First-principles data

We ran PET-OMat-S (machine-learned potential) on Na₂Te (sodium telluride) [P6₃/mmc, no. 194] and found that its cell volume per atom is 28.4 Å³ per atom. Experiment gives Na2Te (Fm-3m) a volume of 32.42 Å³/atom (diffraction).
When Rb₂PbCuBr₆ [P4/mmm, no. 123] (at p = 1.5 GPa) is calculated with PBE, the cell volume per atom is 33.4 Å³ per atom.
When Sc₃Ga₂Al₃N₈ [Pm, no. 6] is calculated with MACE-MPA-0 (machine-learned potential), the cell volume per atom is 12.3 Å³ per atom.
We ran PET-OMAD-S (machine-learned potential) on Zr₃Ti₅Si₈ [Pmm2, no. 25] (at p = 4 GPa) (remark: doubtful: it relaxed to a cell whose proportions differ from the given one's by over 8%) and found that its cell volume per atom is 14.9 Å³ per atom.
When AgCd [Pm-3m] is calculated with revPBE, the cell volume per atom is 20.1 Å³ per atom. When it is measured, the volume is 18.46 Å³/atom (diffraction).
We ran EAM (force field) on WMo [Cmmm, no. 65] (biaxial ε∥ = -1%, (001) plane) and found that its cell volume per atom is 15.6 Å³ per atom.
We ran PBE on TaNiSi₂ [Pmn2₁, no. 31] and found that its cell volume per atom is 13.5 Å³ per atom.
We ran PET-OMat-S (machine-learned potential) on CoFe [Imma] (started as C2/m) and found that its cell volume per atom is 11.4 Å³ per atom. Experiment gives CoFe (Pm-3m) a volume of 11.66 Å³/atom (diffraction).
We ran PBE+D3(BJ) on InGaS₂ [P6̄m2, no. 187] (uniaxially strained by -2.25% along [11̄00]) and found that its cell volume per atom is 23.6 Å³ per atom.
When Mg₃ZnO₄ [Pm3̄m, no. 221] is calculated with LAK, the cell volume per atom is 9.5 Å³ per atom.
When Ti2CN [Pmm2] is calculated with r2SCAN, the cell volume per atom is 10.3 Å³ per atom.
When NaBiO₂ [C2/c, no. 15] is calculated with PET-MAD-S 1.6 (machine-learned potential), the cell volume per atom is 15.5 Å³ per atom. Experiment gives it a volume of 15.60 Å³/atom (diffraction).
When rutile-type silica is calculated with WC, the cell volume per atom is 7.9 Å³ per atom. Measurements on it find a volume of 7.75 Å³/atom (diffraction).
We ran PBEsol on Cs₃ZnCl₅ [I4/mcm, no. 140] (uniaxially strained by -3% along [110]) and found that its cell volume per atom is 32.7 Å³ per atom. Measurements on unstrained Cs3ZnCl5 (I4/mcm) find a volume of 34.39 Å³/atom (292 K, diffraction).
We ran PBE on Au₂PdSn₃ [R3̄c, no. 167] and found that its cell volume per atom is 22.7 Å³ per atom.
When InGaAlAs₃ [Pmn2₁, no. 31] is calculated with PET-OMAD-S (machine-learned potential), the cell volume per atom is 24.5 Å³ per atom.
When Ga6SbPTe4 [C2/m] is calculated with PET-MAD-S 1.6 (machine-learned potential), the cell volume per atom is 23.3 Å³ per atom.
When ThAu₂ [P6/mmm, no. 191] (at p = 4.5 GPa) is calculated with AM05, the cell volume per atom is 21.1 Å³ per atom. Measurements on ThAu2 (P6/mmm) at ambient pressure find a volume of 22.25 Å³/atom (diffraction).
We ran PET-MAD-S 1.6 (machine-learned potential) on In₂Al₃As₅ [C2, no. 5] (biaxial ε∥ = -1.5%, (001) plane) and found that its cell volume per atom is 24.5 Å³ per atom.
We ran r2SCAN on BaCaHf₂O₆ [P4/mmm, no. 123] and found that its cell volume per atom is 13.9 Å³ per atom.
When RuNiCu2 [Cm] (-1% biaxial strain in the (100) plane) is calculated with PBE, the cell volume per atom is 12.1 Å³ per atom.
We ran PBE+D3(BJ) on ReSSe [P6₃mc, no. 186] (at p = 1 GPa) and found that its cell volume per atom is 17.5 Å³ per atom.
We ran PBE on Se (selenium) [Pm3̄m, no. 221] (biaxial ε∥ = +3.6%, (001) plane) and found that its cell volume per atom is 23.8 Å³ per atom. When unstrained Se (P21/c) is measured, the volume is 28.47 Å³/atom (173 K, diffraction).
We ran PBEsol on La₂ScAlO₆ [P4/mmm, no. 123] and found that its cell volume per atom is 11.8 Å³ per atom.